- LuFeSi (No. 63): DFT-PBEsol volume 15.6 Å³/atom
- Li3NbO4 (No. 217): DFT (LDA) volume 8.9 Å³/atom; vs lab value: volume 9.30 Å³/atom (295 K, diffraction)
- Fe5Si (No. 123): PET-OMat-S (machine-learned potential) volume 11.2 Å³/atom
- Pt4MgGa5 (Cm): DFT-HSE06 volume 16.6 Å³/atom
- ZnO, biaxial ε_∥ = -2.4%, (10-10) plane: DFT-HSE06 volume 11.8 Å³/atom; vs lab value: unstrained ZnO (P63mc): volume 11.90 Å³/atom (293 K, diffraction)
- MoRh2Pt (Pmm2), +2.25% uniaxial strain along [010]: MACE-MPA-0 (machine-learned potential) volume 14.9 Å³/atom
- LuAu2 (No. 191): DFT-PBEsol volume 19.9 Å³/atom
- Au3Cd (No. 139), -2% uniaxial strain parallel to [110]: BEEF-vdW volume 19.2 Å³/atom; vs lab value: unstrained Au3Cd (P4/mmm): volume 17.46 Å³/atom (diffraction)
- blue gold (AuIn2), -0.75% uniaxial strain parallel to [111]: r2SCAN+SOC volume 23.4 Å³/atom; vs lab value: unstrained AuIn2 (Fm-3m): volume 22.91 Å³/atom (diffraction)
- TaNi3 (No. 221): DFT-PBEsol volume 12.0 Å³/atom; vs lab value: TaNi3 (Pmmn): volume 12.22 Å³/atom (diffraction)
- Rb2TeBr2Cl2I2 (No. 12), -4.5% uniaxial strain parallel to [010]: PET-OMAD-S+D3(BJ) (machine-learned potential) volume 32.7 Å³/atom
- Ba6Mo3O14 (No. 143): DFT-PBEsol volume 17.5 Å³/atom
- Mo3GeSi5 (No. 107): DFT-PBEsol volume 13.5 Å³/atom
- Pt5PdZn4 (No. 123): DFT-PBEsol volume 14.2 Å³/atom
- Cd5Zn2Se7 (No. 160): DFT-r2SCAN volume 27.1 Å³/atom
- Ti4InPbN2 (No. 187), biaxial ε_∥ = -1.2%, (0001) plane: DFT-PBEsol volume 14.3 Å³/atom